With PBEsol, we obtain for a gold substitutional on copper in Al$_{2}$CuO$_{4}$ in I4$_{1}$/amd (1 out of 4) an a-axis lattice constant of 5.770 Å, a cell length c of 8.183 Å, a ⟨d⟩ from the doped site to its 4 NNs of 2.096 Å and a ΔV$_{atom}$/V$_{atom}$ of 3.140 %.
Calculations on Cu$_{2}$Ca$_{3}$O$_{5}$ in Immm with r²SCAN yield a density of states N(E) averaged over approximately E$_{F}$ ± 0.4 eV of 0.186 states/eV per atom.
With PBEsol, we obtain for SrBa$_{5}$O$_{6}$ in C2/m a volume per atom of 20.0 Å3/atom.
With HSE12s, we obtain for the (110) face of NiNb in P4/mmm (13.4 Å thick) (remark: doubtful: it includes the strain energy of another functional's geometry) an E$_{surf}$ of 2.36 J/m2.
Calculations on BiInScO$_{2}$ in I4mm with MS1 yield a volume per atom of 18.4 Å3/atom.
Calculations on the (100) surface of ScAl2Si in I-4m2 (7.7 Å film) with r²SCAN yield a density of states N(E) averaged over approximately E$_{F}$ ± 0.2 eV of 0.491 states/eV per atom.
Calculations on PdPtMg$_{3}$ in Cmcm with PBEsol yield an enthalpy of formation of -0.63 eV per atom.
With SCAN+rVV10, we obtain for the (10$\bar{1}$0) face of Cu$_{2}$CaSi in R$\bar{3}$m (3.5 Å thick) (remark: doubtful: it includes the strain energy of another functional's geometry) an E$_{surf}$ of 1.46 J/m2.
With MACE-MPA-0 (machine-learned potential), we obtain for neutral antisite arsenic on the phosphorus sublattice (site 4 of 5) in Al$_{4}$In$_{2}$P$_{5}$As in P3m1 (48-atom host supercell, chemical potentials taken from the elemental phases) a formation energy of 0.13 eV.
Calculations on neutral interstitial tellurium in Zn$_{2}$Cd$_{2}$Se$_{3}$Te in Pm (32-atom host supercell, chemical potentials taken from the elemental phases) with r²SCAN+rVV10 yield a formation energy of 1.96 eV.
With PET-MAD-S 1.6+D3(BJ) (machine-learned potential), we obtain for Zn$_{3}$HgS$_{3}$Se in R3m a bulk modulus B of 68 GPa.
With rev-vdW-DF2, we obtain for Re$_{3}$S$_{3}$Se$_{2}$Te in Cm a density of states N(E) averaged over approximately E$_{F}$ ± 0.4 eV of 0.425 states/eV per atom.
With PET-OMat-S (machine-learned potential), we obtain for an arsenic substitutional on palladium (site 2 of 2) in D024 Pd$_{3}$Ti in P6$_{3}$/mmc (1 out of 36) a substitutional energy of 0.89 eV.
With PBEsol, we obtain for a neutral copper monovacancy (site 2 of 2) in Cu$_{6}$Mg$_{6}$Ca in C2/m (supercell size: 26 atoms) a density of states N(E) averaged over approximately E$_{F}$ ± 0.4 eV of 0.433 states/eV per atom.
With LDA, we obtain for a neutral yttrium monovacancy (next to 1 Bi and 5 Te) in BiY$_{4}$Te$_{3}$ in I4/mmm (40-atom host supercell, chemical potentials taken from the elemental phases) (remark: doubtful: it includes the strain energy of another functional's geometry) a formation energy of 1.00 eV.
Calculations on ZnCd$_{4}$Se$_{2}$S$_{2}$Te in C2 with PBEsol yield a formation energy referenced to the Imm2 phases of Cd$_{4}$ZnS$_{4}$Te and Cd$_{4}$ZnSe$_{4}$Te of 2.579 meV atom⁻¹.
With r²SCAN, we obtain for the (100) face of FeZr$_{2}$Si$_{2}$ in P4/mbm (9.2 Å thick) a workfunction of 3.68 eV.
Calculations on Au substituting for Si in chalcopyrite MgSiAs2 in I-42d (1 in 8) with r²SCAN yield a calculated max. energy gap near E$_{F}$ of 1.171 eV and a calculated energy of the lowest unoccupied state relative to the highest occupied state of 0.000 eV. In the lab, undoped MgSiAs2 (I-42d) shows an optical gap of 1.83 eV (at an unstated temperature).
Calculations on hafnium at a substitutional site in fcc Zr (1 out of 27) with HSE06 yield a substitutional energy of 0.11 eV.
With r²SCAN, we obtain for the (100) face of Y$_{2}$LaMg$_{5}$ in I4/mmm (5.3 Å thick) a workfunction of 3.40 eV.
With LDA, we obtain for the (010) face of W$_{2}$K$_{2}$O$_{7}$ in P2$_{1}$/c (13.7 Å thick) a calculated direct band gap of 2.769 eV.
Calculations on a tellurium substitutional on sulfur (site 2 of 3) in PdTa$_{2}$S$_{6}$ in C2/m (1 out of 18) with r²SCAN+D3(BJ) yield an a-axis lattice constant of 12.10 Å, a unit-cell edge length b of 3.296 Å, a cell length c of 10.21 Å, a ⟨d⟩ from the doped site to its 3 NNs of 2.719 Å and a ΔV$_{atom}$/V$_{atom}$ of 3.771 %.
With SOGGA, we obtain for a silicon substitutional on aluminum in κ-AlCo$_{3}$C in Pm$\bar{3}$m (12.5% Si-doped) a density of states N(E) averaged over approximately E$_{F}$ ± 0.4 eV of 0.726 states/eV per atom.
Calculations on a palladium substitutional on silicon in CaF2-type CoSi$_{2}$ (1 out of 32) with PBEsol yield a density of states N(E) averaged over approximately E$_{F}$ ± 0.4 eV of 0.400 states/eV per atom.
Calculations on the (010) face of Pt$_{3}$Mn$_{2}$Ti in Cmmm (17.7 Å thick) with PBEsol (remark: not the ground state) yield a net magnetization of 1.19 μ_B/atom.
With r²SCAN+SOC, we obtain for Pt$_{10}$GeSi$_{4}$ in C2/m a calculated bandgap of 0.00 eV.
Calculations on a cadmium substitutional on germanium in thortveitite-type In$_{2}$Ge$_{2}$O$_{7}$ (1 out of 6) with r²SCAN+rVV10 (remark: doubtful) yield a calculated max. energy gap near E$_{F}$ of 1.363 eV. As measured, undoped In2Ge2O7 (C2/m) has a band gap of 4.43 eV.
Calculations on Ag$_{2}$CaS$_{2}$ in P$\bar{3}$m1 with r²SCAN yield an enthalpy of formation of -1.05 eV per atom.
With r²SCAN+rVV10, we obtain for a silicon substitutional on germanium (3-fold site) in Hf$_{3}$Co$_{2}$Ge$_{4}$ in C2/m (1 out of 16) a spin polarization near the Fermi level of -7.74 % and a largest on-site spin moment of 0.905 μB.
Calculations on the (11$\bar{2}$0) face of SnAgSc in P$\bar{6}$m2 (11.7 Å thick) with PBEsol yield a workfunction of 4.26 eV.
With PBEsol, we obtain for Ga2Al2As3Bi in Cm an a-axis lattice constant of 7.132 Å, a unit-cell edge length b of 4.134 Å, a cell length c of 13.74 Å, a mass density of 5.223 g cm⁻³, a mean nearest-neighbour distance of 2.488 Å and a mean bond length at the Bi site for 4-fold coordination of 2.666 Å.
Calculations on the (11$\bar{2}$0) face of CuAgSr in P$\bar{6}$m2 (8.9 Å thick) with PBEsol yield a density of states N(E) averaged over approximately E$_{F}$ ± 0.2 eV of 0.448 states/eV per atom.